ZnRhLa in Pnma by r2SCAN -> density 8.29 g/cm³, formation energy ΔEcp relative to the most competing phases 7 meV/atom, crystal binding energy relative to isolated atoms 4.31 eV atom⁻¹, N(EF) 0.49 per eV per atom
ordered Mg₀.₈Zn₀.₂O in R-3m by r2SCANh -> magnetic moment per atom 0.00 μ_B/atom
Fe₂CaSrO₄ in P4/mmm by r2SCAN+U+rVV10 -> volume per atom 13.0 Å^3/atom
Hf(SeO3)2 in P21/c by PBE -> volume per atom 20.0 Å^3/atom
PbK₄O₄ in Cmcm by r2SCAN -> density 3.76 g/cm³, formation energy ΔEcp relative to the most competing phases 61 meV/atom, crystal binding energy relative to isolated atoms 3.30 eV atom⁻¹
BaLi₂Si in Pmmn by PBE -> magnetic moment per atom 0.00 μ_B/atom
Pd₂LiK₃O₆ in C2/m by PBE -> density 4.63 g/cm³, crystal binding energy relative to isolated atoms 3.58 eV atom⁻¹
RuRe₂B₂ in P6₃/mmc by r2SCAN -> shear modulus of elasticity 223 GPa, Young's modulus (Y) 552 GPa
LaMn3Cr4O12 in Im-3 by r2SCAN -> site magnetic moment (max.) 3.29 μ_B, saturation magnetization 0.00 T, min(E_non-FM) − EFM -18 meV per magnetic atom
AuNiLi₂O₄ in I4/mmm by r2SCAN+U -> volume per atom 9.3 Å^3/atom
ReSc₂O₅ in I4/m, spin-restricted by r2SCAN -> formation energy from the elements -2.85 eV atom⁻¹
MgAlZrN3 in R3m by r2SCAN -> density 4.52 g/cm³, formation energy ΔEcp relative to the most competing phases 105 meV/atom, crystal binding energy relative to isolated atoms 5.74 eV atom⁻¹
LaTmS2 in R-3m by r2SCAN -> formation energy from the elements -2.33 eV atom⁻¹
CrSr₂N₃ in P-1 by r2SCAN -> volume per atom 15.6 Å^3/atom [experimental value: volume = 15.60 Å³/atom (173 K, diffraction)]
Na4Co3Ti2O10 in P-1 by r2SCAN+U -> density 4.37 g/cm³, formation energy ΔEcp relative to the most competing phases 63 meV/atom
orthorhombic CrVO4 in Cmcm by r2SCAN+U -> maximum altermagnetic splitting ΔE_max 0.11 eV, mean altermagnetic band splitting 0.021 eV, stabilization energy of the best altermagnetic state over the best non-altermagnetic state 2.2 meV per magnetic atom
CoLaSrO₄ in C2/m, transition: Néel by r2SCAN+U fit to orders, Monte Carlo -> Néel temperature from energy mapping 71 K
cubic CoZrF6 in Fm-3m by PBE -> site magnetic moment (max.) 2.59 μ_B, saturation magnetization 0.00 T
MnC₆S in Amm2 by r2SCAN+rVV10 -> site magnetic moment (max.) 4.27 μ_B, saturation magnetization 0.00 T, min(E_non-FM) − EFM -65 meV per magnetic atom
AlZnCa₃As₄ in C2 by r2SCAN -> magnetic moment per atom 0.00 μ_B/atom
Mn₂Cu₃Ag₃O₁₀ in C2/m by r2SCAN+U -> formation energy from the elements -0.98 eV atom⁻¹
CdNiSb₂ in P-3m1, spin-restricted by r2SCAN -> density 7.81 g/cm³, crystal binding energy relative to isolated atoms 2.80 eV atom⁻¹, N(EF) 0.40 per eV per atom
iron dititanate in P1 by r2SCAN+U -> site magnetic moment (max.) 3.39 μ_B, saturation magnetization 0.00 T, min(E_non-FM) − EFM -19 meV per magnetic atom
FeSi2 in Fm-3m by PBE -> site magnetic moment (max.) 0.18 μ_B, saturation magnetization 0.06 T, magnitude of the spin polarization at the Fermi level 0.0 %, min(E_non-FM) − EFM 2 meV per magnetic atom